With optB88-vdW, we obtain for zirconium molybdenum carbide (ZrMoC2) in R-3m, No. 166 a near-Fermi-level density of states (DOS, window half-width ≈ 0.2 eV) of 0.331 states/eV per atom and a mean Fermi velocity ⟨v_F⟩ of 4.862 10⁵ m/s.

With r2SCAN0, we obtain for monoclinic KO3Cl in P21/m (+2.25% shear strain between [100] and [010]) a calculated band-gap energy of 8.23 eV. In the lab, unstrained KO3Cl (P21/m) shows a band gap of 8.0 eV (reflection and photoemission yield spectra).

Calculations on scandium iron germanide (ScFeGe) in P-62m, No. 189 (+1.6% [0001] uniaxial strain, lateral dimensions fixed) with PBE yield a mean nearest-neighbor separation of 2.597 Å, a min. Fe–1NN distance of 2.488 Å and a longest center-to-vertex distance in the Fe coordination polyhedron of 2.583 Å.

Calculations on intermetallic Fe2Co3Pt3 in Fmmm, No. 69 with LDA (remark: doubtful: it includes the strain energy of another functional's geometry) yield an enthalpy of formation of -0.07 eV atom⁻¹.

With r2SCAN, we obtain for lead niobium tin oxide (Pb2NbSnO6) in I4/m, No. 87 an enthalpy of formation of -1.87 eV atom⁻¹.

Calculations on VMnP2S6 in C2, No. 5 with r2SCAN+rVV10 (remark: doubtful) yield a direction-averaged hole mass m_h (harmonic mean) of 2.866 m0.

Calculations on Ga4Al3As6P in I-4m2, No. 119 with MACE-MPA-0 (machine-learned potential) yield an arithmetic mean of the Voigt and Reuss shear moduli of 35.84 GPa, a Young's modulus E in the Hill approximation of 92.61 GPa, an elastic tensor component C11 of 132.8 GPa, an elastic tensor component C12 of 33.39 GPa, an elastic tensor component C13 of 59.43 GPa and an elastic tensor component C33 of 98.60 GPa.

Calculations on SrCaHfTiO6 in F-43m, No. 216 (in the SrCaHfZrO6 lattice) with r2SCAN yield a mean nearest-neighbor separation of 2.198 Å and an average of the 6 shortest interatomic distances from the Ti site of 2.010 Å.

Calculations on indium aluminum nitride (In3AlN4) in Pm, No. 6 ((100) plane strained biaxially by +0.75%) with PBEsol yield a mean atomic volume of 14.2 Å³ per atom.

With PET-OMat-S (machine-learned potential), we obtain for GeGa2Se2Te2 in I-4m2 (remark: without LO-TO splitting) a highest-frequency Γ mode without LO–TO splitting of 183 cm⁻¹.

Calculations on HfTaSiGe in Pmm2 (at 16 GPa) with PBE yield a calculated band-gap energy of 0.00 eV.

With PBEsol, we obtain for K3Br2I in I4/mmm a mean atomic volume of 38.1 Å³ per atom.

With revPBE, we obtain for α-Ti in P63/mmc (+1.8% shear strain between [0001] and [1-100]) a near-Fermi-level density of states (DOS, window half-width ≈ 0.2 eV) of 1.105 states/eV per atom, a mean Fermi velocity ⟨v_F⟩ of 2.667 10⁵ m/s, an E(ε) − E(0) of 0.835 meV atom⁻¹ and a shearing stress of 0.812 GPa.

Calculations on GeTiO4 in Cmmm with LAK yield an enthalpy of formation of -2.63 eV atom⁻¹.

With PBE, we obtain for lithium bismuth titanium oxide (LiBiTi2O6) in Pmm2, No. 25 (uniaxial strain ε = -1.2% along [100]) (remark: doubtful) an electron band mass of 1.44 m0.

Calculations on Cd3HgSTe3 in Ima2, No. 46 with Stillinger-Weber (force field) yield an aggregate shear-wave velocity V_S of 1.839 km s⁻¹ and a Θ_D (elastic) of 193.8 K.

With r2SCAN+D3(BJ), we obtain for SnSSe in Cm, No. 8 ((001) plane strained biaxially by +2%) an electron band mass of 0.40 m0.

Calculations on InGaNAs in R3m, No. 160 with PBE yield a compression modulus of 76 GPa.

Calculations on 4H-germanium in P63/mmc, No. 194 ((0001) plane strained biaxially by -4.5%) with GFN1-xTB (tight binding) yield a mean atomic volume of 23.0 Å³ per atom. Experiment gives unstrained Ge (Fd-3m) a volume of 22.63 Å³/atom (298 K, diffraction).

With PBEsol, we obtain for intermetallic Zr2Ni in I4/mcm, No. 140 (at p = 6 GPa) a mean atomic volume of 17.0 Å³ per atom. Experimentally, Zr2Ni (I4/mcm) at ambient pressure has a volume of 18.32 Å³/atom (diffraction).

With r2SCAN, we obtain for Mg2SnSiO6 in R3, No. 146 (remark: doubtful) a direction-averaged hole mass m_h (harmonic mean) of 2.101 m0.

With PBE, we obtain for cubic Laves phase Au2Bi (at p = 1 GPa) a calculated band-gap energy of 0.00 eV. As measured, Au2Bi (Fd-3m) at ambient pressure has a band gap of 0 eV (a metal, no gap).

Calculations on scandium indium nitride (ScInN2) in R-3m, No. 166 with revPBE yield a calculated band-gap energy of 1.80 eV.

With r2SCAN, we obtain for rock-salt ScAs in Fm-3m a ν_VRH of 0.229, a longitudinal wave velocity of the polycrystalline aggregate of 5.991 km s⁻¹, an aggregate shear-wave velocity V_S of 3.553 km s⁻¹ and a Θ_D (elastic) of 427.4 K.

With PBEsol, we obtain for SrCd2PSb in P3m1, No. 156 a mean atomic volume of 26.4 Å³ per atom.

Calculations on Ti2N2O in Cmc21, No. 36 with PBE yield a calculated band-gap energy of 2.07 eV.

Calculations on magnesium copper zinc oxide (MgCuZn2O4) in P-42m, No. 111 with PBE yield a mean atomic volume of 12.2 Å³ per atom.

With PBE, we obtain for intermetallic ScAl2 in Fd-3m, No. 227 (in the YAl2 lattice) a near-Fermi-level density of states (DOS, window half-width ≈ 0.2 eV) of 0.646 states/eV per atom, an arithmetic mean of the Voigt and Reuss shear moduli of 47.06 GPa, a Young's modulus E in the Hill approximation of 109.3 GPa, an elastic tensor component C11 of 125.6 GPa, an elastic tensor component C12 of 18.02 GPa and an elastic tensor component C44 of 43.03 GPa.

Calculations on Sb2POBr in P4/nmm, No. 129 with SevenNet-0 (machine-learned potential) yield a wavenumber of the lowest-lying optical phonon at the Brillouin zone centre (negative if imaginary) of -94.64 cm⁻¹.

With PBEsol, we obtain for CdSnP2 (cadmium tin phosphide) in R3m, No. 160 (uniaxial strain ε = +1.5% along [0001]) a unit-cell parameter a of 4.153 Å, a unit-cell parameter c of 20.51 Å, a D_calc of 4.766 g/cc, a mean nearest-neighbor separation of 2.506 Å, a min. Cd–1NN distance of 2.489 Å and a longest center-to-vertex distance in the Cd coordination polyhedron of 2.651 Å. Experiment gives unstrained CdSnP2 (chalcopyrite, I-42d) a density of 4.86 g/cm³ (from lattice constants).

With PBE+D3(BJ), we obtain for rhombohedral Sb in R-3m a mean atomic volume of 29.8 Å³ per atom. Experimentally, it has a volume of 30.20 Å³/atom (diffraction).

With PET-OMat-S (machine-learned potential), we obtain for palladium nickel silicide (Pd2NiSi6) in P-3m1, No. 164 (remark: doubtful: it relaxed to a cell whose proportions differ from the given one's by over 8%) an enthalpy of formation of -0.25 eV atom⁻¹.